DFT results

Formula	Symmetry	System	Functional	Result	measured
NbBiS2Se2	-	two-dimensional structure	DFT (PBEsol)	lattice parameter along the a axis 3.676 Å; b lattice parameter 6.884 Å; average distance from each atom to its closest neighbor 2.516 Å; vertical distance between the top and bottom atoms 3.137 Å; minimum first-shell coordination distance d_min of Se 2.676 Å; longest center-to-vertex distance in the Se coordination polyhedron 2.821 Å	-
PbGeSiO6	#3	-	r2SCAN meta-GGA	lattice parameter along the a axis 5.410 Å; b lattice parameter 6.008 Å; lattice constant c 5.516 Å; ρ 4.246 g/cc; average distance from each atom to its closest neighbor 1.702 Å; conventional unit cell angle β 118.2 deg	-
wurtzite aluminum antimonide	#186	(0001) in-plane biaxial strain of -3%	DFT (PBEsol)	lattice parameter along the a axis 4.218 Å; lattice constant c 7.275 Å; ρ 4.406 g/cc; average distance from each atom to its closest neighbor 2.622 Å; minimum first-shell coordination distance d_min of Sb 2.622 Å; longest center-to-vertex distance in the Sb coordination polyhedron 2.666 Å	unstrained AlSb (cubic, F-43m): density 4.26 g/cm³ (298 K)
HgO	P3221	+0.75% biaxial strain in the (0001) plane	PBE+D3(BJ)	lattice parameter along the a axis 3.676 Å; lattice constant c 8.764 Å; ρ 10.52 g/cc; average distance from each atom to its closest neighbor 2.070 Å; minimum first-shell coordination distance d_min of O 2.070 Å; longest center-to-vertex distance in the O coordination polyhedron 2.070 Å	unstrained HgO (P3121): a = 3.577, c = 8.681 Å (diffraction); unstrained HgO (trigonal, P3121): density 11.14 g/cm³
Al2InPAs2	#119	P = 2 GPa	r2SCAN meta-GGA	lattice parameter along the a axis 4.026 Å; lattice constant c 17.12 Å; ρ 4.183 g/cc; average distance from each atom to its closest neighbor 2.439 Å	-
Ga4P2AsSb	#8	-	DFT (PBE)	lattice parameter along the a axis 13.48 Å; b lattice parameter 4.060 Å; lattice constant c 7.038 Å; ρ 4.704 g/cc; average distance from each atom to its closest neighbor 2.435 Å; conventional unit cell angle β 100.0 deg	-
SiGeO4	#4	(001) in-plane biaxial strain of +3%	DFT (PBE)	lattice parameter along the a axis 5.192 Å; b lattice parameter 8.792 Å; lattice constant c 5.138 Å; ρ 2.702 g/cc; average distance from each atom to its closest neighbor 1.649 Å; minimum first-shell coordination distance d_min of Si 1.618 Å	-
HZO (HfZrO4)	#115	(001) in-plane biaxial strain of -1%	DFT (PBE)	lattice parameter along the a axis 3.569 Å; lattice constant c 5.278 Å; ρ 8.240 g/cc; average distance from each atom to its closest neighbor 2.062 Å; minimum first-shell coordination distance d_min of O 2.056 Å; longest center-to-vertex distance in the O coordination polyhedron 2.067 Å	-
TaYLa2O7	#65	P = 2.5 GPa	DFT (PBEsol)	lattice parameter along the a axis 7.365 Å; b lattice parameter 10.86 Å; lattice constant c 3.899 Å; ρ 7.022 g/cc; average distance from each atom to its closest neighbor 2.132 Å; minimum first-shell coordination distance d_min of Y 2.357 Å	-
GaInSeTe	#160	-	PBE+D3(BJ)	lattice parameter along the a axis 4.059 Å; lattice constant c 24.85 Å; ρ 5.494 g/cc; average distance from each atom to its closest neighbor 2.646 Å; minimum first-shell coordination distance d_min of Se 2.670 Å; longest center-to-vertex distance in the Se coordination polyhedron 2.670 Å	-
NbHfSeSTe2	-	two-dimensional structure, in-plane uniaxial ε = +4.8%, ⊥ shortest lattice translation	DFT (PBEsol)	lattice parameter along the a axis 7.089 Å; b lattice parameter 13.07 Å; average distance from each atom to its closest neighbor 2.638 Å; vertical distance between the top and bottom atoms 3.801 Å; minimum first-shell coordination distance d_min of Hf 2.549 Å; longest center-to-vertex distance in the Hf coordination polyhedron 2.848 Å	-
GaZn2Ni3	#123	-	DFT (PBE)	lattice parameter along the a axis 2.786 Å; lattice constant c 9.456 Å; ρ 8.522 g/cc; average distance from each atom to its closest neighbor 2.508 Å	-
magnesium peroxide (MgO2)	#166	-	DFT (PBE)	lattice parameter along the a axis 3.204 Å; lattice constant c 10.46 Å; ρ 3.015 g/cc; average distance from each atom to its closest neighbor 1.693 Å; smallest separation between any magnesium atom and another atom 2.103 Å	MgO2 (Pa-3): density 3.3 g/cm³
Ge2N2O	#36	-	DFT (PBE)	lattice parameter along the a axis 9.460 Å; b lattice parameter 5.849 Å; lattice constant c 5.193 Å; ρ 4.375 g/cc; average distance from each atom to its closest neighbor 1.816 Å; minimum first-shell coordination distance d_min of O 1.793 Å	a = 9.312, b = 5.755, c = 5.105 Å (diffraction, on the paper's own axes)
Pd8PI	#81	-	DFT (PBE)	lattice parameter along the a axis 5.305 Å; lattice constant c 5.889 Å; ρ 10.11 g/cc; average distance from each atom to its closest neighbor 2.409 Å	-
Zn4S3Se	#156	-1% axial strain in the [0001] direction	DFT-LDA	lattice parameter along the a axis 3.796 Å; lattice constant c 12.29 Å; ρ 4.727 g/cc; average distance from each atom to its closest neighbor 2.297 Å; minimum first-shell coordination distance d_min of Se 2.364 Å; longest center-to-vertex distance in the Se coordination polyhedron 2.402 Å	-
CdZn2S3	P63mc	-	DFT (PBEsol)	lattice parameter along the a axis 3.878 Å; lattice constant c 19.30 Å; ρ 4.484 g/cc; average distance from each atom to its closest neighbor 2.350 Å	-
Zn2AuCuGe2	#160	-3% axial strain in the [0001] direction	DFT (PBEsol)	lattice parameter along the a axis 4.185 Å; lattice constant c 20.02 Å; ρ 8.804 g/cc; average distance from each atom to its closest neighbor 2.475 Å; minimum first-shell coordination distance d_min of Ge 2.402 Å; longest center-to-vertex distance in the Ge coordination polyhedron 3.039 Å	-
Ni3Cu3Sn2	Pm	+0.75% uniaxial strain along [001]	DFT (PBEsol)	lattice parameter along the a axis 5.270 Å; b lattice parameter 4.239 Å; lattice constant c 5.361 Å; ρ 9.591 g/cc; average distance from each atom to its closest neighbor 2.542 Å; minimum first-shell coordination distance d_min of Ni 2.534 Å	-
WMo5C6	Amm2	-	DFT (PBEsol)	lattice parameter along the a axis 5.622 Å; b lattice parameter 2.898 Å; lattice constant c 15.03 Å; ρ 9.978 g/cc; average distance from each atom to its closest neighbor 2.182 Å; minimum first-shell coordination distance d_min of Mo 2.182 Å	-
InGaAlN3	P3m1	+0.75% biaxial strain in the (0001) plane	DFT (PBEsol)	lattice parameter along the a axis 3.290 Å; lattice constant c 16.02 Å; ρ 5.607 g/cc; average distance from each atom to its closest neighbor 1.951 Å; minimum first-shell coordination distance d_min of Ga 1.926 Å; longest center-to-vertex distance in the Ga coordination polyhedron 1.997 Å	-
NbTaN2	#187	-	DFT (PBE)	lattice parameter along the a axis 2.976 Å; lattice constant c 5.598 Å; ρ 11.67 g/cc; average distance from each atom to its closest neighbor 2.213 Å; minimum first-shell coordination distance d_min of N 2.211 Å; longest center-to-vertex distance in the N coordination polyhedron 2.222 Å	-
GaAl4Sb5	Imm2	-1.5% biaxial strain in the (010) plane	DFT (PBEsol)	lattice parameter along the a axis 4.295 Å; b lattice parameter 22.00 Å; lattice constant c 6.058 Å; ρ 4.563 g/cc; average distance from each atom to its closest neighbor 2.641 Å; minimum first-shell coordination distance d_min of Al 2.644 Å	-
V2FeKO6	#99	-	PBE+U	lattice parameter along the a axis 5.405 Å; lattice constant c 5.063 Å	-
BN	P-6m2	-	rev-vdW-DF2	lattice parameter along the a axis 2.511 Å; lattice constant c 6.478 Å; ρ 2.331 g/cc; average distance from each atom to its closest neighbor 1.449 Å	a = 2.504, c = 6.674 Å (α-BN, graphite type); BN (cubic, zincblende, F-43m): density 3.48 g/cm³ (theoretical density)
HfZr2TaSi4	Pmmm	-	DFT (PBEsol)	lattice parameter along the a axis 3.788 Å; b lattice parameter 4.686 Å; lattice constant c 7.594 Å; ρ 8.060 g/cc; average distance from each atom to its closest neighbor 2.666 Å; minimum first-shell coordination distance d_min of Zr 2.707 Å	-
VTiO4	#119	(001) in-plane biaxial strain of -1.5%	DFT-LDA	lattice parameter along the a axis 3.665 Å; lattice constant c 9.496 Å; ρ 4.239 g/cc; average distance from each atom to its closest neighbor 1.878 Å; minimum first-shell coordination distance d_min of Ti 1.888 Å; longest center-to-vertex distance in the Ti coordination polyhedron 2.008 Å	-
AlGaIn2O6	#187	+1.5% axial strain in the [0001] direction	DFT (PBEsol)	lattice parameter along the a axis 3.279 Å; lattice constant c 12.16 Å; ρ 6.193 g/cc; average distance from each atom to its closest neighbor 1.973 Å; minimum first-shell coordination distance d_min of Al 1.893 Å; longest center-to-vertex distance in the Al coordination polyhedron 1.894 Å	-
PbSiC2	P3m1	-	DFT (PBEsol)	lattice parameter along the a axis 3.385 Å; lattice constant c 11.29 Å; ρ 7.685 g/cc; average distance from each atom to its closest neighbor 2.001 Å	-
WZrO2	#174	-	DFT (PBE)	lattice parameter along the a axis 4.950 Å; lattice constant c 6.846 Å; ρ 10.53 g/cc; average distance from each atom to its closest neighbor 2.163 Å; minimum first-shell coordination distance d_min of W 2.230 Å; longest center-to-vertex distance in the W coordination polyhedron 2.288 Å	-
Co2PtPdSi2	P-4m2	+4.5% uniaxial strain along [001]	DFT (PBE)	lattice parameter along the a axis 3.861 Å; lattice constant c 5.705 Å; ρ 9.284 g/cc; average distance from each atom to its closest neighbor 2.369 Å; minimum first-shell coordination distance d_min of Pd 2.512 Å; longest center-to-vertex distance in the Pd coordination polyhedron 2.853 Å	-
Nb2KNaO6	#146	P = 2 GPa	DFT (PBEsol)	lattice parameter along the a axis 5.581 Å; lattice constant c 13.74 Å; ρ 4.620 g/cc; average distance from each atom to its closest neighbor 2.049 Å; K-site bond length averaged over the 6 nearest neighbours 2.715 Å	K0.5Na0.5NbO3 (alloy, Amm2) at ambient pressure: density 4.46 g/cm³ (hot-pressed, dense ceramic)